Simulation summary

formula & space group & system & method & result & experiment \\
\hline
Lu2ZrN3 & P-3m1 & - & PBEsol & ρλ perpendicular to the c-axis 14.35 10⁻¹⁶ Ω m²; ρλ along the c-axis 28.88 10⁻¹⁶ Ω m²; Poisson's ratio ν_H in the Hill approximation 0.194; isotropic aggregate V_P 6.379 km/s; polycrystalline shear wave velocity 3.932 km/s; Debye temperature from elastic constants 556.7 K & - \\
BaSi4O9 & C2 & on the lattice of PbSi4O9 & G0W0+BSE & index of refraction at 589 nm (excitons included) 1.764 & - \\
CsK2H6N3 & Cm & - & PET-OMat-S (machine-learned potential) & cell volume per atom 16.3 Å³ per atom & - \\
HfZrTi2Ta4Ge4 & Amm2 & at 8 GPa & r2SCAN & DOS within ~0.4 eV of E_F 0.490 states/eV per atom & - \\
AlN & R3m & - & PET-OMAD-S (machine-learned potential) & lattice thermal conductivity (κ_xx + κ_yy + κ_zz)/3 at 300 K 216.2 W/(m·K); in-plane (⊥ c) lattice thermal conductivity at 300 K 238.0 W/(m·K); lattice thermal conductivity parallel to c (300 K) 172.5 W/(m·K); mean κ_lat of the monoisotopic crystal at T = 300 K 216.4 W/(m·K) & AlN (P63mc): thermal conductivity 170 W/(m K) (manufacturer's data); AlN (hexagonal, P63mc): thermal conductivity 285 W/(m K); AlN (phase not stated): thermal conductivity 180 W/(m K) (ceramic, sintered with 8% Y2O3, yttrium aluminate second phase) \\
chalcostibite CuSbS2 & Pnma & +3% uniaxial strain along [100] & r2SCAN+rVV10 & cell volume per atom 20.9 Å³ per atom & unstrained CuSbS2 (Pnma): volume 20.69 Å³/atom (diffraction) \\
CaRh3Sn2 & P6mm & - & PET-OMat-S (machine-learned potential) & cell volume per atom 20.5 Å³ per atom & - \\
ordered Mg0.5Hg0.5SiSb2 & I-4 & - & WC & heat of formation 0.06 eV atom⁻¹ & - \\
ordered Cd0.5Hg0.5Te & P-4m2 & at 8 GPa & HSE06 & cell volume per atom 30.7 Å³ per atom & - \\
Ag4Sn2Se3STe2 & P1 & - & LDA & calculated electronic band gap 0.00 eV & - \\
chalcopyrite CuGaS2 & I-42d & +0.75% biaxial strain in the (001) plane & MS-PBEl & cell volume per atom 19.1 Å³ per atom & unstrained CuGaS2 (I-42d): volume 18.75 Å³/atom (diffraction) \\
ordered HgS0.8Te0.2 & P3m1 & - & MACE-MPA-0 (machine-learned potential) & cell volume per atom 29.1 Å³ per atom & - \\
TaNi2 & Cmmm & - & r2SCAN & cell volume per atom 12.8 Å³ per atom & TaNi2 (I4/mmm): volume 13.11 Å³/atom (diffraction) \\
BaBeAsH & P3m1 & - & MACE-MPA-0 (machine-learned potential) & incompressibility 57 GPa & - \\
Ta2NbW3C4 & Pm & - & PBEsol & DOS within ~0.4 eV of E_F 0.436 states/eV per atom; Voigt–Reuss–Hill shear modulus 151.0 GPa; modulus of elasticity (Hill average) 391.6 GPa; highest Gamma-point phonon wavenumber of the calculated cell 684.7 cm-1; alloy formation enthalpy from the R-3m parent compounds TaNb2C2 and TaW2C2 -1.839 meV per atom; Poisson's ratio ν_H in the Hill approximation 0.297 & - \\
V2CIn & P63/mmc & - & HSE06 & frequency of the lowest Γ-point optical mode (negative values denote imaginary frequencies) 71.28 cm-1 & - \\
Ga2AlP3 & Cmc21 & - & r2SCAN & calculated smallest direct gap 2.105 eV & - \\
Cd2HgSeTe2 & Imm2 & - & HISS+SOC & calculated electronic band gap 0.89 eV & - \\
TiZn2Si & P4/mmm & +2% biaxial strain in the (001) plane, other dimensions held & PBEsol & frequency of the lowest Γ-point optical mode (negative values denote imaginary frequencies) 151.3 cm-1 & - \\
CoGe2 & Cmce & +1.5% biaxial strain in the (001) plane & r2SCAN & cell parameter a 10.95 Å; lattice parameter b 5.687 Å; c 5.550 Å; density 7.846 g/cm3; avg. NN distance r_NN 2.459 Å; shortest Ge–neighbor distance in the first coordination shell 2.459 Å & unstrained CoGe2 (face-centered orthorhombic): density 7.5 g/cm³ \\
LaHf2Hg3In6 & C2/m & - & PBEsol & frequency of the lowest Γ-point optical mode (negative values denote imaginary frequencies) 43.63 cm-1 & - \\
GaAl5N5Sb & R3 & - & PBEsol & cell volume per atom 12.8 Å³ per atom & - \\
Ti2Cd & I4/mmm & - & r2SCAN & density 6.344 g/cm3; avg. NN distance r_NN 2.821 Å; cell parameter a 2.840 Å; c 13.51 Å; mean distance d_avg of the 8 nearest atoms from the Cd site 2.982 Å & a = 2.865, c = 13.42 Å (MoSi2 type) \\
Hf3S5Te & P31m & - & r2SCAN+rVV10 & electron effective mass 0.59 m0 & - \\